{"compound": "W6C5(010) surface", "space_group": "C2/m, #12", "system": "9.1 Å thick film", "method": "DFT-PBE", "remark": "doubtful: it includes the strain energy of another functional's geometry", "surface energy σ [J/m²]": 2.77}
{"compound": "beta-InSe", "space_group": "P63/mmc, #194", "method": "PBE+D3(BJ)", "volume [A^3/atom]": 29.5}
{"compound": "ZnCdHfSnO6", "space_group": "R3, #146", "method": "AM05", "remark": "doubtful: it includes the strain energy of another functional's geometry", "mixing energy relative to Zn2HfSnO6 and Cd2HfSnO6 in the R3 structure [meV atom⁻¹]": 14.62}
{"compound": "Fe3Si", "space_group": "Fm-3m", "method": "DFT (LDA)", "mean density of states in a window of roughly ±0.4 eV centred on EF [states/eV per atom]": 0.978, "maximum site-projected spin moment [μ_B]": 2.281, "experiment": "ordered moment = 1.35 μB (DO3 ordered, for Fe, polarized neutron diffraction)"}
{"compound": "SnPbS2", "space_group": "P4/mmm, #123", "method": "MACE-MPA-0 (machine-learned potential)", "highest Γ-point phonon frequency of the simulation cell [cm⁻¹]": 125.8}
{"compound": "Ca2PbO4", "space_group": "Pbam, #55", "method": "DFT-r2SCAN", "volume [A^3/atom]": 13.9, "experiment": "volume = 13.73 Å³/atom (diffraction)"}
{"compound": "Re2CrMoO12", "space_group": "I4/mmm, #139", "method": "DFT-PBE", "mean density of states in a window of roughly ±0.4 eV centred on EF [states/eV per atom]": 0.245}
{"compound": "W3Se5S", "system": "sheet", "method": "DFT-HSE06", "remark": "doubtful", "IP [eV]": 5.51}
{"compound": "Al2B3P5(010) surface", "space_group": "Cm, #8", "system": "5.1 Å thick film", "method": "DFT (LDA)", "remark": "doubtful: the gap is so narrow that the bands may be crossed or inverted", "calculated minimum direct band gap [eV]": 0.335}
{"compound": "SnSe", "system": "(001) film, ~12 Å thick, outermost Se replaced by S", "method": "rev-vdW-DF2", "EA [eV]": 3.78}
{"compound": "GeSiO4", "space_group": "Cmmm, #65", "system": "N(O) (next to 1 Ge and 2 Si), biaxial ε∥ = +1% on (001) ≡ {001}_tet, 25% N", "method": "DFT-r2SCAN", "total spin moment per cell [μ_B]": 1, "maximum site-projected spin moment [μ_B]": 0.623}
{"compound": "VSn2S6", "space_group": "C2/m, #12", "method": "PBE+D3(BJ)", "cell parameter a [angstrom]": 18.89, "lattice constant b [angstrom]": 3.526, "c-axis length [angstrom]": 5.545, "mass per unit volume [g/cc]": 4.323, "mean nearest-neighbour (NN) spacing [angstrom]": 2.467, "lattice angle β of the conventional cell [°]": 90.04}
{"compound": "PdNiInSb", "space_group": "Pmn21, #31", "method": "optB88-vdW", "remark": "doubtful: it includes the strain energy of another functional's geometry", "formation energy from the elements [eV per atom]": -0.18}
{"compound": "ScGe2NbO8", "space_group": "I-4m2, #119", "method": "DFT-PBEsol", "electron band mass [m₀]": 1.57}
{"compound": "NbWS2Se2", "space_group": "Pm", "system": "sheet, 1 layer", "method": "PBE+D3(BJ)", "cleaving energy [J/m²]": 0.60}
{"compound": "W3MoGeSi7", "space_group": "Cm", "system": "neutral Mo-on-W antisite (site 1 of 3), 36-atom cell, from the pure elements", "method": "r2SCAN+rVV10", "remark": "doubtful: it includes the strain energy of another functional's geometry", "formation energy E_f [eV]": -0.51}
{"compound": "Fe", "space_group": "Fm-3m, #225", "method": "DFT-PBE", "remark": "doubtful", "mean density of states in a window of roughly ±0.4 eV centred on EF [states/eV per atom]": 1.757}
{"compound": "WMo", "space_group": "Cmmm, #65", "method": "DFT-PBE", "mean density of states in a window of roughly ±0.2 eV centred on EF [states/eV per atom]": 0.525, "mean Fermi speed [10⁵ m/s]": 7.813}
{"compound": "NiCuAl(11-20) surface", "space_group": "P3m1, #156", "system": "4.0 Å thick film", "method": "DFT-PBE", "electron work function [eV]": 4.48}
{"compound": "LiBiO3", "space_group": "R-3c, #167", "system": "N(O), dopant: N, 8.33%", "method": "LAK", "total spin moment per cell [μ_B]": 1, "maximum site-projected spin moment [μ_B]": 0.772}
{"compound": "Cd2HgS2Se", "space_group": "P3m1, #156", "method": "DFT-PBE", "cell parameter a [angstrom]": 4.278, "c-axis length [angstrom]": 10.47}
{"compound": "HfSnS3Se", "space_group": "P3m1, #156", "system": "neutral v(S) (site 2 of 3), 24-site supercell, all Δμ = 0 relative to the elemental phases", "method": "r2SCAN+rVV10", "remark": "doubtful: it includes the strain energy of another functional's geometry", "formation energy E_f [eV]": 4.57}
{"compound": "In4Al2B2Sb7As", "space_group": "Amm2", "method": "DFT (LDA)", "volume [A^3/atom]": 26.7}
{"compound": "BiSbSTe2", "system": "neutral Sb(Te) (next to 2 Bi and 1 Sb) in a sheet, 20-site supercell, all Δμ = 0 relative to the elemental phases", "method": "DFT-PBEsol", "remark": "doubtful", "formation energy E_f [eV]": 1.33}
{"compound": "CdSnO3", "space_group": "C2/m, #12", "method": "DFT-PBE", "wavenumber of the lowest-lying optical phonon at the Brillouin zone centre (negative if imaginary) [cm⁻¹]": 65.12}
{"compound": "LiScTe2", "space_group": "R3m, #160", "method": "DFT-PBE", "remark": "doubtful: it includes the strain energy of another functional's geometry", "formation energy from the elements [eV per atom]": -0.95}
{"compound": "MoS2", "system": "Br substituting for S in a sheet, 1 in 24", "method": "DFT-r2SCAN", "cell parameter a [angstrom]": 3.203, "out-of-plane distance between the outermost atoms [angstrom]": 3.394, "mean distance between the dopant and its 3 nearest neighbours [angstrom]": 2.633, "relative variation of the area per atom [%]": 1.213}
{"compound": "Ge2N2O(010) surface", "space_group": "Cmc21, #36", "system": "5.8 Å thick film", "method": "GLLB-SC", "calculated minimum direct band gap [eV]": 3.257}
{"compound": "Cd2ZnTe3(100) surface", "space_group": "I-4m2, #119", "system": "4.6 Å thick film", "method": "PBE+D3(BJ)", "EA [eV]": 3.13}
{"compound": "Cd2HgZn2S5", "space_group": "R3m, #160", "method": "Stillinger-Weber (force field)", "bulk modulus K [GPa]": 78}
{"compound": "Cr2F5", "space_group": "C2/c, #15", "system": "vanadium atom occupying a Cr lattice site (6-fold site), substitution level 1/8", "method": "DFT (LDA)", "calculated occupied-unoccupied gap [eV]": 0.000}
{"compound": "HfCo2Si(110) surface", "space_group": "P4/mmm, #123", "system": "5.9 Å thick film", "method": "DFT-PBE", "mean density of states in a window of roughly ±0.2 eV centred on EF [states/eV per atom]": 0.755}